DFT results

With DFT (PBE), we obtain for NaAuTe (P6$_3$/mmc, #194) (ε_[0001] = -1%, uniaxial) (remark: without LO-TO splitting) a maximum zone-center phonon frequency (no LO-TO splitting) of 133 cm⁻¹. Calculations on Nb$_2$Si$_3$C$_5$ (R3m, #160) with MACE-MPA-0 (machine-learned potential) (remark: without LO-TO splitting) yield a maximum zone-center phonon frequency (no LO-TO splitting) of 769 cm⁻¹. With PET-MAD-S 1.6 (machine-learned potential), we obtain for CsCl-type TiZn (+1.6% biaxial strain in (001), no Poisson relaxation) (remark: without LO-TO splitting) a maximum zone-center phonon frequency (no LO-TO splitting) of 214 cm⁻¹. With SevenNet-0 (machine-learned potential), we obtain for NbMo$_2$ (I4/mmm, #139) (remark: without LO-TO splitting) a maximum zone-center phonon frequency (no LO-TO splitting) of 190 cm⁻¹. With PET-OMat-S (machine-learned potential), we obtain for NiPtCuAl (F-43m) (remark: without LO-TO splitting) a maximum zone-center phonon frequency (no LO-TO splitting) of 281 cm⁻¹. When NbP (I41md) is measured, the highest zone-centre phonon is 391 cm⁻¹ (single crystal, Raman at room temperature). With DFT (PBEsol), we obtain for NbP (I41md) (remark: without LO-TO splitting) a maximum zone-center phonon frequency (no LO-TO splitting) of 390 cm⁻¹. With MACE-MPA-0+D3(BJ) (machine-learned potential), we obtain for ScTaO$_4$ (I$\bar{4}$m2, #119) (remark: without LO-TO splitting) a maximum zone-center phonon frequency (no LO-TO splitting) of 651 cm⁻¹. With PET-OMat-S (machine-learned potential), we obtain for Pd$_3$Au$_3$Sn$_2$ (R3m, #160) (remark: without LO-TO splitting) a maximum zone-center phonon frequency (no LO-TO splitting) of 143 cm⁻¹. Measurements on TiO2 (rutile, P42/mnm) find a highest zone-centre phonon of 826 cm⁻¹ (Raman). With DFT (PBEsol), we obtain for TiO$_2$-II (remark: without LO-TO splitting) a maximum zone-center phonon frequency (no LO-TO splitting) of 804 cm⁻¹. Calculations on ScSi$_2$VO$_8$ (I$\bar{4}$m2, #119) with SevenNet-l3i5 (machine-learned potential) (remark: without LO-TO splitting) yield a maximum zone-center phonon frequency (no LO-TO splitting) of 970 cm⁻¹. With PET-OMat-S (machine-learned potential), we obtain for CoNi2Al (R3m) (remark: without LO-TO splitting) a maximum zone-center phonon frequency (no LO-TO splitting) of 357 cm⁻¹. When unstrained GaP (zinc blende, F-43m) is measured, the highest zone-centre phonon is 367 cm⁻¹ (Raman spectroscopy). Calculations on wurtzite GaP (ε_[1$\bar{1}$00] = +0.5%, uniaxial) with DFT (PBEsol) (remark: without LO-TO splitting) yield a maximum zone-center phonon frequency (no LO-TO splitting) of 366 cm⁻¹. Calculations on K$_2$NiO$_2$ (I4/mmm, #139) (ε$_{biax}$ = -3.6% in the (001) plane) with SevenNet-l3i5 (machine-learned potential) (remark: without LO-TO splitting) yield a maximum zone-center phonon frequency (no LO-TO splitting) of 825 cm⁻¹. Calculations on ordered BaZr$_{0.5}$Ti$_{0.5}$O$_3$ (P4mm, #99) (initial structure: P4mm) with DFT (PBEsol) (remark: without LO-TO splitting) yield a maximum zone-center phonon frequency (no LO-TO splitting) of 747 cm⁻¹. With DFT (PBE), we obtain for ordered Mg$_{0.5}$Zn$_{0.5}$Se (R$\bar{3}$m, #166) (pressurized to 0.5 GPa) (remark: without LO-TO splitting) a maximum zone-center phonon frequency (no LO-TO splitting) of 262 cm⁻¹. Calculations on Sr$_4$AlVO$_8$ (C2/m, #12) with DFT (PBE) (remark: without LO-TO splitting) yield a maximum zone-center phonon frequency (no LO-TO splitting) of 691 cm⁻¹. Calculations on Nb$_2$C (P$\bar{3}$m1, #164) (ε$_{biax}$ = +1% in the (0001) plane) with DFT (PBE) (remark: without LO-TO splitting) yield a maximum zone-center phonon frequency (no LO-TO splitting) of 592 cm⁻¹. With DFT-LDA, we obtain for SnSi$_5$ (P3m1, #156) (remark: without LO-TO splitting) a maximum zone-center phonon frequency (no LO-TO splitting) of 494 cm⁻¹. With PBEsol+D3(BJ)-ATM, we obtain for ordered W$_{0.5}$Mo$_{0.5}$SSe (P$\bar{6}$m2, #187) (remark: without LO-TO splitting) a maximum zone-center phonon frequency (no LO-TO splitting) of 432 cm⁻¹. With PET-OMat-S (machine-learned potential), we obtain for Ti$_4$Pd$_7$Ge$_6$ (Im$\bar{3}$m, #229) (remark: without LO-TO splitting) a maximum zone-center phonon frequency (no LO-TO splitting) of 239 cm⁻¹. With SevenNet-l3i5 (machine-learned potential), we obtain for NiRhCo$_2$ (P3m1, #156) (remark: without LO-TO splitting) a maximum zone-center phonon frequency (no LO-TO splitting) of 317 cm⁻¹. Calculations on Cu3Au-type La$_3$In with PET-OMat-S (machine-learned potential) (remark: without LO-TO splitting) yield a maximum zone-center phonon frequency (no LO-TO splitting) of 97 cm⁻¹. Calculations on HfGeO$_4$ (I$\bar{4}$m2, #119) with DFT (PBE) (remark: without LO-TO splitting) yield a maximum zone-center phonon frequency (no LO-TO splitting) of 714 cm⁻¹. With PET-OMat-S (machine-learned potential), we obtain for Fe$_2$CoPd$_2$Ni (Amm2, #38) (remark: without LO-TO splitting) a maximum zone-center phonon frequency (no LO-TO splitting) of 242 cm⁻¹.